CsY3As2S2 (R-3m)
functional: r2SCAN
net magnetic moment μ: 0.0 μB/atom

Cs2GeXeF6 (I4/mmm)
functional: r2SCAN+rVV10
ρ: 4.46 g/cm^3
decomposition energy ΔE<sub>d</sub> (compound minus competing phases): 36 meV/atom
cohesive energy (E<sub>coh</sub>): 3.83 eV atom⁻¹

KURuO6 (F-43m)
functional: r2SCAN+U
ρ: 6.10 g/cm^3
decomposition energy ΔE<sub>d</sub> (compound minus competing phases): 85 meV/atom

TbCs<sub>3</sub>S<sub>3</sub> (C2/m)
functional: HSE06
remark: 4f levels left out
calculated band-gap energy: 3.4 eV

CoMnP (F-43m)
functional: PBE
volume: 12 Å3/atom
expt.: CoMnP (Pnma): volume = 11.63 Å³/atom (diffraction)

Sn<sub>2</sub>CsCl<sub>5</sub> (I4/mcm)
functional: DD-r2SCANH with spin-orbit coupling
calculated band-gap energy: 4.8 eV

YLaCl<sub>6</sub> (P-3)
functional: r2SCAN
ρ: 3.59 g/cm^3
decomposition energy ΔE<sub>d</sub> (compound minus competing phases): 17 meV/atom
cohesive energy (E<sub>coh</sub>): 4.67 eV atom⁻¹

AlV<sub>2</sub>B<sub>6</sub> (Cmmm)
functional: PBE
heat of formation: -0.5 eV atom⁻¹

Co2Si-type SnPd<sub>2</sub>, non-spin-polarized
functional: r2SCAN
ρ: 10.91 g/cm^3
cohesive energy (E<sub>coh</sub>): 4.35 eV atom⁻¹
density of states at the Fermi level: 0.362 per eV per atom
expt.: SnPd2 (paolovite, Pnma): density = 11.08 g/cm³ (calculated from cell, X-ray)

ordered Rb<sub>0.5</sub>Li<sub>0.5</sub>F (I-42d)
functional: r2SCAN+rVV10
heat of formation: -3.0 eV atom⁻¹

NbCrN (P4/nmm)
functional: PBE
bulk modulus B<sub>0</sub>: 282 GPa

Ga<sub>3</sub>SbTe<sub>3</sub> (Cm)
functional: r2SCAN+rVV10
heat of formation: -0.3 eV atom⁻¹

MoSb<sub>2</sub>O<sub>6</sub> (P-1)
functional: r2SCANh
volume: 14 Å3/atom
expt.: volume = 14.04 Å³/atom (diffraction)

EuTiO3 (Pm-3m)
functional: PBE
ρ: 6.80 g/cm^3
decomposition energy ΔE<sub>d</sub> (compound minus competing phases): 23 meV/atom
cohesive energy (E<sub>coh</sub>): 6.45 eV atom⁻¹
density of states at the Fermi level: 0.54 per eV per atom
expt.: density = 6.952 g/cm³ (perovskite type, X-ray cell volume)

WMg<sub>2</sub>Te<sub>2</sub>Cl<sub>4</sub> (R3m)
functional: r2SCAN
calculated band-gap energy: 1.0 eV

ZrIr5Te2 (I4/mmm)
functional: PBE
ρ: 13.13 g/cm^3
cohesive energy (E<sub>coh</sub>): 6.23 eV atom⁻¹
density of states at the Fermi level: 0.58 per eV per atom